First-principles data

L12 Pd3V
functional: PET-OMat-S (machine-learned potential)
longitudinal acoustic velocity (polycrystalline average): 5.213 km/s
transverse elastic wave velocity in the polycrystal: 2.804 km/s
Θ_D (elastic): 379.7 K
observed: Pd3V (I4/mmm): longitudinal speed of sound 5.14 km/s (by ultrasonic measurement, on a polycrystal), transverse speed of sound 2.664 km/s (polycrystal, ultrasonic)

Co2GaY2 in C2/c, no. 15
functional: r2SCAN
longitudinal acoustic velocity (polycrystalline average): 4.614 km/s
transverse elastic wave velocity in the polycrystal: 2.403 km/s
Θ_D (elastic): 303.5 K

aluminum nitride in F-43m, no. 216
functional: LDA
longitudinal acoustic velocity (polycrystalline average): 10.57 km/s
transverse elastic wave velocity in the polycrystal: 6.187 km/s
Θ_D (elastic): 942.9 K
observed: AlN (P63mc): longitudinal speed of sound 10400 m/s (single crystal, thickness extensional mode), Debye temperature 1000 K (calorimetric, Debye fit to Cp over wide temperature range); AlN (wurtzite, P63mc): transverse speed of sound 6333 m/s

Al5GaN2P3As in Cm
functional: PET-OMat-S+D3(BJ) (machine-learned potential)
longitudinal acoustic velocity (polycrystalline average): 7.191 km/s
transverse elastic wave velocity in the polycrystal: 4.006 km/s
Θ_D (elastic): 518.4 K

Cu3Au-type Ir3Ta
functional: PET-MAD-S 1.6 (machine-learned potential)
longitudinal acoustic velocity (polycrystalline average): 5.106 km/s
transverse elastic wave velocity in the polycrystal: 3.142 km/s
Θ_D (elastic): 419.8 K

AgCu4Ni2Pt in Pmm2, no. 25
functional: PBEsol
longitudinal acoustic velocity (polycrystalline average): 4.898 km/s
transverse elastic wave velocity in the polycrystal: 2.392 km/s
Θ_D (elastic): 347.0 K

HgMg2SSe3Zn in Cm, no. 8
functional: PBEsol
longitudinal acoustic velocity (polycrystalline average): 4.020 km/s
transverse elastic wave velocity in the polycrystal: 1.920 km/s
Θ_D (elastic): 220.3 K

AsGa4In6P5Sb4 in C2, no. 5
functional: PET-OMat-S (machine-learned potential)
longitudinal acoustic velocity (polycrystalline average): 4.211 km/s
transverse elastic wave velocity in the polycrystal: 2.392 km/s
Θ_D (elastic): 260.2 K

C2Hf2SiZr2 in Cmcm, no. 63
functional: PBEsol
longitudinal acoustic velocity (polycrystalline average): 5.931 km/s
transverse elastic wave velocity in the polycrystal: 3.415 km/s
Θ_D (elastic): 453.5 K

Ru2OsP12 in P1
functional: PBEsol
longitudinal acoustic velocity (polycrystalline average): 7.594 km/s
transverse elastic wave velocity in the polycrystal: 4.520 km/s
Θ_D (elastic): 599.2 K

CoFeMnTi in F-43m, no. 216
functional: SevenNet-0 (machine-learned potential)
longitudinal acoustic velocity (polycrystalline average): 4.995 km/s
transverse elastic wave velocity in the polycrystal: 2.278 km/s
Θ_D (elastic): 331.5 K

tin disulfide in Fd-3m, no. 227
functional: PBEsol
longitudinal acoustic velocity (polycrystalline average): 4.202 km/s
transverse elastic wave velocity in the polycrystal: 2.487 km/s
Θ_D (elastic): 287.9 K